First-principles data

Crystal & Symmetry & System & Functional & Remark & Result & experiment \\
\hline
Na4SnO3 & Cc & - & SevenNet-0 (machine-learned potential) & - & formation energy -1.42 eV/atom & - \\
ordered K$_2$Sn$_{0.75}$Si$_{0.25}$O$_3$ & Pm, No. 6 & - & DFT-LDA & - & mean electron effective mass 0.45 m_e & - \\
platinum palladium silicide (PtPdSi$_2$) & Pmn2$_1$, No. 31 & (100) face, 5.3 Å film & DFT (PBEsol) & - & surface energy 1.67 J/m2 & - \\
FePCl & Pmn2$_1$, No. 31 & - & DFT (PBE) & doubtful & mean electronic relative permittivity 20.34; long-wavelength refractive index (mean over directions) 4.510 & - \\
Y$_2$CSe & R$\bar{3}$m, No. 166 & (11$\bar{2}$0) face, 7.4 Å film & MACE-MPA-0 (machine-learned potential) & - & surface energy 1.29 J/m2 & - \\
Si$_{12}$CN$_{15}$ & P$\bar{6}$, No. 174 & - & DFT-LDA & doubtful & largest spin moment on one atom 0.185 μB & - \\
monoclinic wolframite NbScO$_4$ & - & (001) face, 10.1 Å film & HSE06 hybrid DFT & - & computed smallest direct gap 4.578 eV & bulk NbScO4 (monoclinic wolframite-type, P2/c): band gap = 4.8 eV (powder, UV-vis diffuse reflectance) \\
rocksalt GaN & Fm$\bar{3}$m, No. 225 & - & DFT (PBEsol) & - & lattice constant a 4.223 Å; density 7.386 g/cm³; mean distance to the nearest neighbour 2.111 Å; shortest distance between two atoms 2.111 Å & GaN (wurtzite, P63mc): density = 6.085 g/cm³ \\